First-principles data

low cristobalite (SiO<sub>2</sub>), -1.5% uniaxial strain along [001] by GGA-PBEsol => mean atomic volume 14.4 Å³/atom; vs measured: unstrained SiO2 (P41212): volume = 14.36 Å³/atom (301 K, diffraction)
Hf5CN4 in R-3m by SevenNet-0 (machine-learned potential) (remark: without LO-TO splitting) => ω<sub>max</sub>(Γ) 539 cm^-1
Cu<sub>3</sub>PTe<sub>4</sub> in No. 121 by GGA-PBEsol => mean atomic volume 25.0 Å³/atom
InGa<sub>2</sub>N<sub>3</sub> (indium gallium nitride) in No. 21 by r²SCAN => softest optical mode frequency at q = 0 (negative if unstable) 125.2 cm^-1
Sn<sub>2</sub>CdSeTe<sub>2</sub> in No. 156 by GGA-PBEsol (remark: doubtful) => electronic DOS in a window of about ±0.2 eV centered on the Fermi energy 0.079 states/eV per atom
Hf<sub>3</sub>Al<sub>3</sub>C<sub>5</sub> (hafnium aluminum carbide) in No. 194, -1% biaxial strain in the (0001) plane by PET-OMAD-S (machine-learned potential) => total energy per atom referenced to zero strain 3.540 meV per atom, avg. in-plane stress (+ = tension) -4.880 GPa
MgCd2S2Se in P3m1, -1.6% biaxial strain in the (11-20) plane by PBE+D3 => calculated lowest direct bandgap 1.111 eV
TaC in P63/mmc, started as wurtzite by SevenNet-0 (machine-learned potential) => mean atomic volume 13.2 Å³/atom; vs measured: TaC (Fm-3m): volume = 11.04 Å³/atom (diffraction)